Compound & Symmetry & System & Functional & Remark & Result & experiment \\
\hline
wurtzite magnesia & - & - & PBE+U & - & volume per atom 12.2 A^3/atom & MgO (Fm-3m): volume 9.31 Å³/atom (296 K, diffraction) \\
TaVO$_5$ & I4mm & - & PW91 & doubtful: it includes the strain energy of another functional's geometry & formation enthalpy -2.41 eV atom⁻¹ & - \\
CsCNS & Pnma & (001)-plane biaxial strain: -0.5% & PBEsol & - & volume per atom 25.3 A^3/atom & unstrained CsCNS (Pnma): volume 26.31 Å³/atom (diffraction) \\
CaZrTa$_2$O$_8$ & C2 & (100)-plane biaxial strain: -1.5% & PBEsol & - & longest Zr bond length in the first coordination shell 2.355 angstrom; relative change in the (100) interplanar spacing 1.015 % & - \\
GeCSi$_2$O$_8$ & C2 & - & PBE & - & volume per atom 12.4 A^3/atom & - \\
gadolinia & P$\bar{3}$m1 & fixed La$_2$O$_3$ cell & PBE & - & mean nearest-neighbour (NN) spacing 2.439 angstrom; average Gd-site bond length (7 nearest neighbors) 2.539 angstrom & - \\
cubic SRO & - & at a pressure of 12 GPa & PBE & not the ground state & net spin moment 0.34 Bohr magnetons per atom & SrRuO3 (orthorhombic perovskite, Pnma) at ambient pressure: saturation moment per atom 0.32 μB (single crystal, magnetization) \\
Pt$_4$SSe$_4$Te$_3$ & P3m1 & (0001)-plane biaxial strain: +1.5% & LDA+SOC & - & calculated band gap 0.00 eV & - \\
NiPdGeSi & Pmn2$_1$ & - & PBEsol & - & volume per atom 13.9 A^3/atom & - \\
Ti$_4$CN & I$\bar{4}$m2 & (001) in-plane biaxial strain of +1%, no out-of-plane cell relaxation & rSCAN & - & DOS within ~0.2 eV of E$_F$ 0.504 states/eV per atom; strain energy 3.825 meV atom⁻¹; ⟨σ$_∥$⟩ (tension positive) 4.809 GPa & - \\
Cs$_4$RhPtF$_{12}$ & P$\bar{3}$m1 & - & SevenNet-l3i5 (machine-learned potential) & - & G$_{VRH}$ 6.62 GPa; VRH-averaged elastic modulus E 17.62 GPa; elastic constant C$_{11}$ 34.77 GPa; elastic constant C$_{12}$ 15.59 GPa; elastic constant C$_{13}$ 10.65 GPa; elastic constant C$_{33}$ 20.15 GPa & - \\
Zn2SSe & P3m1 & - & PET-OMAD-S (machine-learned potential) & - & formation enthalpy -0.74 eV atom⁻¹ & - \\
SnMoTe$_4$ & P2/m & - & r²SCAN & doubtful: it includes the strain energy of another functional's geometry & formation enthalpy -0.10 eV atom⁻¹ & - \\
Ba2OTe & P3m1 & at 4.5 GPa & r²SCAN & - & calculated smallest valence-to-conduction band gap at the same k-point 1.228 eV & Ba2OTe (P4/nmm) at ambient pressure: band gap 2.93 eV (single crystal, optical absorption edge) \\
double perovskite Ba$_2$CaOsO$_6$ & - & (111)-plane biaxial strain: +1% & WC & not the ground state & net spin moment 0.16 Bohr magnetons per atom & - \\
Li3LaPSb & P3m1 & - & GW (G0W0@PBE) & - & calculated band gap 0.55 eV & - \\
CaAu$_5$ & F$\bar{4}$3m & - & PBE & - & volume per atom 20.2 A^3/atom & - \\
ScHfC$_2$ & R$\bar{3}$m & - & PBEsol & - & DOS within ~0.2 eV of E$_F$ 0.450 states/eV per atom; Fermi velocity averaged over the Fermi surface 5.893 10⁵ m/s & - \\
PbZrO$_2$Se & P4mm & (100)-plane biaxial strain: +2% & LDA & - & average electron effective mass 0.61 m0 & - \\
WMoSe$_4$ & - & two-dimensional structure & PBE & - & electron affinity χ 3.75 eV & - \\
titania & P4$_2$/nmc & - & vdW-DF-cx & - & calculated smallest valence-to-conduction band gap at the same k-point 2.450 eV & TiO2 (anatase, I41/amd): smallest direct gap 3.5 eV \\
germania & Cc & - & PBE & - & volume per atom 16.9 A^3/atom & GeO2 (P42/mnm): volume 9.26 Å³/atom (diffraction) \\
CdZn$_3$SSe$_3$ & R3m & ε_[1$\bar{1}$00] = +1%, uniaxial & SevenNet-l3i5 (machine-learned potential) & - & strain energy 0.397 meV atom⁻¹; σ (uniaxial, tension positive) 0.536 GPa & - \\
GdCrGe$_3$ & P6$_3$/mmc & - & PBE+U & - & volume per atom 18.4 A^3/atom & - \\